cubic RuSi2 (Fm-3m, #225) / PBEsol (remark: without LO-TO splitting) / top optical phonon: 270 cm⁻¹
B19′ NiTi, (010)-plane biaxial strain: -4.5% / PBE (remark: without LO-TO splitting) / top optical phonon: 268 cm⁻¹
ZrHf3N4 (Cmmm) / PET-OMat-S (machine-learned potential) (remark: without LO-TO splitting) / top optical phonon: 515 cm⁻¹
monoclinic AgAsBr4 (C2/m, #12) / PBE+D3(BJ) (remark: without LO-TO splitting) / top optical phonon: 215 cm⁻¹
cubic TiGeO4 (F-43m, #216), at a pressure of 1.5 GPa / PBEsol (remark: without LO-TO splitting) / top optical phonon: 1057 cm⁻¹
rhombohedral PbFe2HfO6 (R32, #155) / PET-OMat-S (machine-learned potential) (remark: without LO-TO splitting) / top optical phonon: 653 cm⁻¹
Ru7Cu (P4/mmm) / PET-OMat-S (machine-learned potential) (remark: without LO-TO splitting) / top optical phonon: 236 cm⁻¹
Sn2ZrTiO6 (Fm-3m) / MACE-MPA-0 (machine-learned potential) (remark: without LO-TO splitting) / top optical phonon: 790 cm⁻¹
rhombohedral Ga2PAs (R3m, #160), in the unit cell of In2PAs / GFN1-xTB (tight binding) (remark: without LO-TO splitting) / top optical phonon: 235 cm⁻¹
monoclinic ZnSnSi2O7 (C2, #5) / PBE (remark: without LO-TO splitting) / top optical phonon: 1093 cm⁻¹
SnGeO2 (P4/nmm), +3% biaxial strain in the (001) plane, other dimensions held / LDA (remark: without LO-TO splitting) / top optical phonon: 520 cm⁻¹
trigonal CdZnSe2 (P3m1, #156), at a pressure of 4 GPa / Stillinger-Weber (force field) (remark: without LO-TO splitting) / top optical phonon: 337 cm⁻¹
tetragonal TaP (I41md, #109), -1.6% [100] uniaxial strain / r²SCAN (remark: without LO-TO splitting) / top optical phonon: 412 cm⁻¹ [lab value: unstrained TaP (I41md): highest zone-centre phonon = 411 cm⁻¹ (single crystal, Raman at room temperature)]
rhombohedral Zr2Nb2WC5 (R-3m, #166) / PET-OMat-S (machine-learned potential) (remark: without LO-TO splitting) / top optical phonon: 640 cm⁻¹
orthorhombic Ta3NbC4 (Pmmm, #47) / PET-MAD-S 1.6 (machine-learned potential) (remark: without LO-TO splitting) / top optical phonon: 609 cm⁻¹
cubic AlRu (Pm-3m, #221), in the unit cell of AlNi / r²SCAN (remark: without LO-TO splitting) / top optical phonon: 405 cm⁻¹